Simulation summary

Crystal & Symmetry & Case & Functional & Remark & Atomic volume [Å^3/atom] & measured \\
\hline
tetragonal InCuNi$_{2}$ & I4/mmm & - & PET-OMat-S (machine-learned potential) & - & 13 & - \\
rhombohedral ordered Rb$_{2}$S$_{0.5}$Se$_{0.5}$ & R$\bar{3}$m & - & DFT (LDA) & - & 38 & - \\
trigonal Al$_{2}$B$_{6}$N$_{5}$P$_{3}$ & P3m1 & (0001)-plane biaxial strain: -4.5% & GFN1-xTB (tight binding) & - & 9 & - \\
tetragonal GaNi$_{2}$Hf$_{3}$ & P4/mmm & - & HISS & - & 17 & - \\
trigonal ordered Sn$_{0.5}$Ge$_{1.5}$C & P3m1 & - & r²SCAN-L & - & 17 & - \\
L12 Ni$_{3}$Ge & - & - & DFT (PBEsol) & - & 11 & - \\
cubic InPt$_{3}$C & Pm$\bar{3}$m & - & vdW-DF3-opt2 & - & 15 & - \\
hexagonal GaAgSc & P$\bar{6}$m2 & +1.5% axial strain in the [1$\bar{1}$00] direction & DFT (LDA) & - & 17 & - \\
tetragonal ordered Ba$_{0.5}$Sr$_{0.5}$MgSi$_{0.25}$Ge$_{0.75}$ & I4mm & - & DFT (r2SCAN) & - & 27 & - \\
tetragonal ZnAl$_{2}$Se$_{4}$ (zinc aluminum selenide) & P$\bar{4}$2m & -0.75% axial strain in the [110] direction & DFT (PBEsol) & - & 23 & unstrained ZnAl2Se4 (I-4): volume 23.58 Å³/atom (diffraction) \\
ZrPdIn5 & P4/mmm & - & DFT (r2SCAN) & - & 22 & - \\
CsCl-type cobalt monosilicide & Pm$\bar{3}$m & +1% axial strain in the [001] direction & HSE12s & - & 11 & - \\
CaPd2AsP3 & Imm2 & +1.2% biaxial strain in the (001) plane & BEEF-vdW & - & 21 & - \\
B3 lithium chloride & - & - & DFT (PBEsol) & - & 20 & LiCl (Fm-3m): volume 17.00 Å³/atom (diffraction) \\
monoclinic ordered In$_{0.5}$Al$_{0.25}$Ga$_{0.25}$Te$_{0.25}$Se$_{0.75}$ & Cm & - & PET-MAD-S 1.6 (machine-learned potential) & - & 29 & - \\
triclinic YBrCl$_{2}$ & P1 & - & r²SCAN+D3(BJ) & - & 32 & - \\
tetragonal Ca$_{2}$LiSbO & P4/mmm & - & PBEsol+D3 & - & 19 & - \\
tetragonal AgK$_{2}$OBr & P4/mmm & - & GAM & - & 27 & - \\
trigonal ZnHg$_{5}$Se$_{2}$Te$_{4}$ & P3m1 & - & DFT (PBEsol) & doubtful: two programs disagree under PBEsol & 31 & - \\
hexagonal Ga$_{2}$PdAgTi$_{2}$ & P$\bar{6}$m2 & under an applied pressure of 12 GPa & rev-vdW-DF2 & - & 14 & - \\
tetragonal Al$_{6}$CuBa & P4/mmm & - & DFT (r2SCAN) & - & 20 & - \\
Sc4AlN5 & I4/m & - & DFT (PBEsol) & - & 11 & - \\
monoclinic Nb$_{2}$Ba$_{2}$O$_{7}$ & C2/m & under an applied pressure of 8 GPa & DFT (PBEsol) & - & 15 & - \\
tetragonal CuMn$_{2}$Ge & P4/mmm & - & MACE-MPA-0 (machine-learned potential) & - & 13 & - \\